1. TaMoO4 (space group P-1): DFT-r2SCAN maximum on-site magnetic moment 1.13 μ_B, μ_0M_s 0.00 T, energy of the lowest non-ferromagnetic order relative to the ferromagnetic state -127.1 meV per magnetic atom
2. MoGa₂B (space group Cmcm): DFT-r2SCAN ΔH_f -0.22 eV per atom
3. beta-lithium gallate: G₀W₀@r2SCAN computed E_g,dir − E_g (G0W0, no excitonic effects) 0.00 eV
4. iron(III) fluoride (space group P2₁/m): r2SCAN+U bulk modulus 28 GPa [expt.: FeF3 (R-3c): bulk modulus = 12 GPa (powder, high-pressure energy-dispersive X-ray diffraction)]
5. CsLiMgH₄ (space group Cm): DFT-r2SCAN volume per atom 15.2 Å³ per atom
6. Y₅Si₂ (space group Pnma): DFT-r2SCAN (remark: the magnetic order is undecided) magnetic moment per atom 0.23 μB per atom
7. Ca2MnTaO6 (space group P21/c): DFT-r2SCAN mass per unit volume 5.88 g cm⁻³, cohesive energy per atom 6.27 eV per atom [expt.: CaMn0.5Ta0.5O3 (alloy, orthorhombic perovskite, Pnma): density = 5.811 g/cm³ (X-ray density)]
8. LiYTe₂ (space group P2/m): DFT-r2SCAN mass per unit volume 4.67 g cm⁻³, cohesive energy per atom 4.08 eV per atom
9. Zn₂Sb₂S₅ (space group Pm): r2SCAN+rVV10 magnetic moment per atom 0.00 μB per atom
10. Zn₄CO (space group P-3m1): DFT-r2SCAN ΔH_f -0.19 eV per atom
11. PtOF2 (space group C2/m): r2SCAN+rVV10 ΔH_f -1.13 eV per atom
12. YSi₅ (space group I4/mmm): DFT-r2SCAN volume per atom 18.3 Å³ per atom